[PBEsol] Y2AlSi2 in Immm, (100) surface, 8.1 Å film: surface energy σ = 1.58 J/m2
[PBE] O6 Sn1 Sr2 Zr1 in C2/m: calculated energy gap = 4.03 eV
[PBE] O4 Si1 Sn1 in C2: average volume per atom = 18.3 A^3/atom
[MACE-MPA-0 (machine-learned potential)] InGaSc2Al4O12 in P-1: average volume per atom = 10.7 A^3/atom
[PBEsol] Se1 Zn1: optical birefringence (extraordinary minus ordinary) = 0.000
[MACE-MPA-0 (machine-learned potential)] Rb2SnClI5 in I4mm: formation enthalpy = -1.13 eV/atom
[LDA] ZnCdHfGeO6 in R3: calculated energy gap = 2.26 eV
[MACE-MPA-0 (machine-learned potential)] O6 Pb1 Sr1 Ti1 Zr1 in Pmm2: formation enthalpy = -2.93 eV/atom
[PBE+D3(BJ)] S1 Se3 Sn1 Ti1 in Pm: average volume per atom = 22.9 A^3/atom
[optB86b-vdW] Mn1 S8 Ta4 in P6_3/mmc, neutral antisite manganese on the tantalum sublattice (Mn_Ta) (site 2 of 2), 26-atom cell, from the pure elements (remark: doubtful: it includes the strain energy of another functional's geometry): formation enthalpy = 1.99 eV
[HSE06@PBE] F2 Sr1, film with its surfaces parallel to the (110) planes, about 8 Å thick: ionization potential = 8.39 eV
[HSEsol] beta-InSe, nanosheet, 1 layer: calculated smallest direct gap = 2.478 eV [experimental value: bulk InSe (P63/mmc): band gap = 1.34 eV (single crystal, 17 K, optical absorption edge)]
[PBE+D3(BJ)] Nb1 Se4 W1 in P-6m2, neutral niobium monovacancy (V_Nb), 24-atom cell, from the pure elements: formation enthalpy = 4.30 eV
[PBE] Ag1 Al2 Ti1 in P4/mmm: near-Fermi-level density of states (DOS, window half-width ≈ 0.2 eV) = 0.547 states/eV per atom, ⟨v_F⟩ = 4.024 10⁵ m/s
[r²SCAN+rVV10] Mo1 S6 W2 in P1, niobium at the molybdenum position (Nb_Mo), 1 in 4 (remark: doubtful: it includes the strain energy of another functional's geometry): energy of substitution = -0.75 eV
[PBEsol] Ba1 H3 N1 O6 Sr1 in P-6: static dielectric constant κ = 9.6
[HSE06] Mg3 O4 Zn1(110) slab in P4/mmm, 8.5 Å film: electron affinity = 2.09 eV
[rev-vdW-DF2] GeSb2Se2Te2 in R3m, sheet, 1 layer: energy of cleavage = 0.41 J/m2
[PBE] Ge1 Ir1 Pd1 in P4/nmm, neutral palladium monovacancy (V_Pd), 24-atom cell, from the pure elements: formation enthalpy = 0.96 eV
[PBE] marcasite-type RuAs2 in Pnnm, neutral N interstitial, 24-atom cell, Ru-rich: formation enthalpy = 3.12 eV
[r2SCAN] wurtzite BN (remark: doubtful: it includes the strain energy of another functional's geometry): formation enthalpy = -1.34 eV/atom [experimental value: formation enthalpy = -263.2 kJ/mol (powder, 298.15 K, fluorine bomb calorimetry)]
[PBE+D3(BJ)] Al1 Na1 Si1(100) slab in P4/nmm, 4.1 Å film: electron affinity = 2.98 eV
[PBEsol] Ag1 Al2 Cu1(110) slab in Pmmm, 10.2 Å film: avg. NN distance r_NN = 2.594 Å, extent of the slab's atomic coordinates along the surface normal = 8.414 Å, smallest interatomic separation = 2.494 Å
[r²SCAN+D3(BJ)] ZrTiS4 in P-3m1: a = 3.549 Å, cell length c = 11.52 Å
[PBE] Fe1 Pb1 Ru2 in Fm-3m: ⟨v_F⟩ = 3.761 10⁵ m/s, largest atomic spin magnetic moment = 3.240 μB
[PBEsol] S3 Se3 Sn1 Ti2, nanosheet: avg. NN distance r_NN = 2.487 Å, height difference Δz between the highest and lowest atoms = 2.961 Å, a = 6.150 Å, mean interatomic distance between titanium and its 6 nearest neighbouring atoms = 2.498 Å, mean interatomic distance between tin and its 6 nearest neighbouring atoms = 2.633 Å
[PBE] Al5 In2(100) slab in C2/m, 13.4 Å film (remark: doubtful): near-Fermi-level density of states (DOS, window half-width ≈ 0.2 eV) = 0.422 states/eV per atom
[PBE+D3] Cd3 Hg1 Te6 Zn2 in P1: calculated energy gap = 0.60 eV
[PBEsol] C1 N1 Nb1 Ta1 in R3m, oxygen at the nitrogen position (O_N), 25% O: a = 3.133 Å, cell length c = 15.43 Å, average distance from the dopant site to its 6 nearest neighbors = 2.327 Å, atomic volume change ΔΩ/Ω_0 = 0.884 %
[PBEsol] Si1 Ti1 in Cmmm, niobium at the titanium position (Nb_Ti), under +1.2% of biaxial strain in the (100) plane, 1 in 16: near-Fermi-level density of states (DOS, window half-width ≈ 0.4 eV) = 0.591 states/eV per atom
[r2SCAN] NbMoV8Si6 in I-42m: average volume per atom = 13.4 A^3/atom
[SCAN] Ga2TeS in R3m: effective mass of electrons = 0.20 m0